Calculated properties

* TiBi<sub>2</sub>O<sub>5</sub> (space group #36): r2SCAN with independent particles and HSE06's gap, where absorption reaches 1 per μm absorption onset (α = 1 μm⁻¹) 3.99 eV
* CrHgTeO<sub>6</sub> (space group #15): r2SCAN ΔH<sub>f</sub> -1.28 eV/atom
* half-Heusler SnRhTa: r2SCAN+rVV10 bulk modulus B<sub>0</sub> 186 GPa
* inverse trirutile WCr<sub>2</sub>O<sub>6</sub> (space group #136): r2SCAN+U shear modulus of elasticity 115 GPa, E-modulus 296 GPa
* Sc<sub>5</sub>Ge<sub>2</sub>Se<sub>2</sub> (space group #64): r2SCAN V/N 19.8 Å³/atom
* Ca4Al6O12Te (space group I-43m): r2SCAN V/N 16.7 Å³/atom
* rhombohedral AlLaO<sub>3</sub>, temperature: 300: Boltzmann equation in PBEsol directionally averaged lattice thermal conductivity κ<sub>l</sub> at 300 K from the phonon BTE with PBEsol force constants 7.71 W/m·K, phonon thermal conductivity κ<sub>ph</sub> in the direction where it is lowest, from the Boltzmann equation with the PBEsol functional at 300 K 7.03 W/m·K, ratio of κ<sub>ph</sub> in the most conductive direction to that in the least conductive (300 K, Boltzmann equation, PBEsol) 1.29, mean frequency-normalised phonon broadening at 300 K from Boltzmann transport with the PBEsol functional 2.38 %, relative contribution of phonon coherences to the lattice thermal conductivity at 300 K (BTE, PBEsol) 9.96 %; vs experiment: thermal conductivity = 11.5 W/(m K) (295 K, dc heated bar)
* Ti3Ru4Si (space group R-3m), (12-38) surface: r2SCAN surface energy σ 3.01 J/m²
* Y<sub>2</sub>CaTe<sub>4</sub> (space group #62): r2SCAN shear modulus of elasticity 21 GPa, E-modulus 54 GPa
* alumotantite (TaAlO<sub>4</sub>): r2SCANh total (electronic + ionic) dielectric constant 31.7
* CsCl-type CdLa (space group #221): r2SCAN theoretical energy gap 0.00 eV
* melilite-type Be<sub>2</sub>LiNa<sub>2</sub>F<sub>7</sub>(001) slab: r2SCAN+rVV10 surface energy σ 0.53 J/m²
* BeMgTe<sub>2</sub> (space group #122): HSE06 maximum directional lattice thermal conductivity κ<sub>lat</sub> at T = 300 K (BTE with HSE06 force constants) 17.03 W/m·K
* Al<sub>3</sub>ZnPd<sub>4</sub> (space group #146): r2SCAN bulk modulus B<sub>0</sub> 161 GPa
* CuAu-ordered In<sub>0.5</sub>Al<sub>0.5</sub>As (space group #115): r2SCAN highest principal lattice thermal conductivity (LTC) at 300 K from an r2SCAN phonon BTE calculation 27.98 W/m·K
* SnIn<sub>2</sub>ZnO<sub>6</sub> (space group #146): Boltzmann equation in r2SCAN relative coherence contribution to the lattice thermal conductivity at 300 K (r2SCAN) 4.32 %, highest-to-lowest directional ratio of lattice thermal conductivity κ<sub>l</sub> at 300 K obtained by solving the BTE with r2SCAN force constants 1.05, lowest principal lattice thermal conductivity at 300 K from the phonon Boltzmann equation with r2SCAN force constants 6.70 W/m·K, r2SCAN average phonon linewidth-to-frequency ratio at 300 K 2.1 %, average κ<sub>L</sub> at 300 K (BTE, r2SCAN) 6.92 W/m·K
* NbZrC<sub>2</sub> (space group #166): r2SCAN r2SCAN pairing gap variation over the Fermi surface, with spin-orbit correction if any 32 %, r2SCAN London penetration depth λ<sub>L</sub> in the clean limit, including any SOC correction 44 nm, ξ<sub>0</sub> (clean limit, r2SCAN + any SOC correction) 88 nm, λ⟨ω²⟩ (r2SCAN, with any SOC correction) 1287 meV², logarithmic average phonon frequency ω<sub>log</sub> in r2SCAN, including any spin-orbit correction 32.3 meV
* SrAuO2 (space group C2/m), temperature: 300, carriers: electrons, doping: 19: r2SCAN P-wave modulus (AMSET input) 139 GPa
* K3SbS4 (space group Cmc21): r2SCAN+rVV10 ΔH<sub>f</sub> -1.08 eV/atom
* CuMg<sub>4</sub>Y (space group #65): r2SCAN ΔH<sub>f</sub> -0.13 eV/atom
* Zn<sub>5</sub>Dy(21-31) slab (space group #191): r2SCAN workfunction 4.17 eV
* cubic GeTe (space group Fm-3m), (210) surface: r2SCAN+rVV10 (remark: perhaps lowered by a distortion) surface energy σ 0.41 J/m²
* AuPtHf(110) slab (space group #129): r2SCAN surface energy σ 1.56 J/m²
* MgSiO<sub>3</sub> (space group #2): r2SCAN ρ 3.21 g/cc, energy above the convex hull of competing phases 109 meV per atom, atomization energy per atom 5.93 eV/atom; vs experiment: MgSiO3 (enstatite, Pbca): density = 3.2 g/cm³ (approximate value)
* matlockite-type SrClF: an optimally tuned hybrid with spin-orbit coupling theoretical energy gap 9.43 eV
* Co<sub>4</sub>Fe<sub>5</sub> (space group #139): r2SCAN, for the best-conducting or the mean polarisation (remark: above a zero of ε1 at 2.06 eV that is too damped to count) lowest plasmon energy for the most conductive or the average polarisation 8.85 eV
* Li2MnGeO4 (space group Pmn21): r2SCAN+U, from the elastic constants v<sub>L</sub> (polycrystal) 6.10 km/s, polycrystalline transverse sound velocity 3.27 km/s, Debye temperature θ<sub>D</sub> calculated from elastic constants 485 K
* GaInCu<sub>2</sub>Te<sub>4</sub> (space group #82): r2SCAN+rVV10 highest principal lattice thermal conductivity (LTC) at 300 K from an r2SCAN phonon BTE calculation 8.69 W/m·K
* α-V<sub>2</sub>Cu<sub>3</sub>O<sub>8</sub> (space group #2): r2SCAN+U min ω<sub>opt</sub>(Γ) 64 cm-1
* TiSiO<sub>4</sub> (space group #65): r2SCAN shear modulus of elasticity 161 GPa, E-modulus 403 GPa
* perovskite ScPrO<sub>3</sub>: r2SCAN+rVV10 ρ 5.96 g/cc, energy above the convex hull of competing phases -70 meV per atom; vs experiment: density = 5.965 g/cm³ (perovskite, from unit-cell volume)
* Co<sub>3</sub>FeNb<sub>2</sub> (space group #194): r2SCAN net magnetization 0.00 Bohr magnetons per atom